Computed values

Within r²SCAN, Ba2BiO6Sc [#148] (remark: doubtful) is found to have an enthalpy of formation of -2.68 eV/atom.

SbTa3 [#221] was studied in r²SCAN (remark: doubtful), where its average DOS within approximately ±0.2 eV of the Fermi level equals 0.239 states/eV per atom and its Fermi velocity averaged over the Fermi surface equals 3.696 10⁵ m/s.

NiV5 [#65] was studied in SevenNet-l3i5 (machine-learned potential), where its enthalpy of formation equals -0.05 eV/atom.

Within r²SCAN, Cu4Hg3La2Zn [#21] is found to have an incompressibility of 81 GPa.

Within DD-RSH-CAM, wurtzite zinc sulfide [#186] (+2% biaxial strain in the (10-10) plane) is found to have a calculated lowest direct bandgap of 3.736 eV. When unstrained ZnS (2H, P63mc) is measured, the band gap is 3.91 eV (2 K, gap at Gamma).

Within GGA-PBEsol, Al6AsSb5 [#25] is found to have a harmonic average of the effective mass of holes over crystal directions of 0.289 m0, a Hill-averaged shear modulus G_H of 30.37 GPa, a polycrystalline Young's modulus (Hill) of 77.19 GPa, an isotropic Poisson ratio (VRH) of 0.271 and an estimated Vickers hardness (empirical correlation) of 4.586 GPa.

Al2EuPdZn [#42] was studied in HSE, where its calculated E_gap equals 0.00 eV.

Ba2MgTe2I2 [I4/mmm] was studied in SevenNet-0 (machine-learned potential), where its enthalpy of formation equals -1.58 eV/atom.

Within DFT-LDA, GeS2Se2Sn [#8] is found to have a harmonic average of the effective mass of holes over crystal directions of 0.500 m0.

Within HSE06+D3, BCl [#137] is found to have an atomic volume of 23.9 Å³/atom. Measurements on it find a volume of 22.29 Å³/atom (diffraction).

Within PET-OMat-S (machine-learned potential), Cl4InK2Rb [#10] (+0.75% biaxial strain in the (001) plane) is found to have an energy relative to the unstrained structure of 0.285 meV atom⁻¹ and an average in-plane stress (σ_xx + σ_yy)/2 (tensile > 0) of 0.177 GPa.

PbCdSnTe3 [Imm2] was studied in DFT-LDA (remark: doubtful: it includes the strain energy of another functional's geometry), where its enthalpy of formation equals -0.28 eV/atom.

Within r2SCAN+D3(BJ), diphosphorus trisulfide [#2] is found to have a harmonic average of the effective mass of holes over crystal directions of 1.098 m0, a Hill-averaged shear modulus G_H of 7.37 GPa, a polycrystalline Young's modulus (Hill) of 19.61 GPa, a highest phonon frequency at q = 0 for the cell used in the calculation of 492.7 1/cm and an isotropic Poisson ratio (VRH) of 0.330.

Hg3S2Se2Zn [#5] was studied in MACE-MPA-0 (machine-learned potential), where its atomic volume equals 27.0 Å³/atom.

Ge7PbSiSn [#8] was studied in SCAN, where its average DOS within approximately ±0.4 eV of the Fermi level equals 0.061 states/eV per atom.

Within MS2, P4Sn3 [#215] is found to have a calculated lowest direct bandgap of 1.325 eV.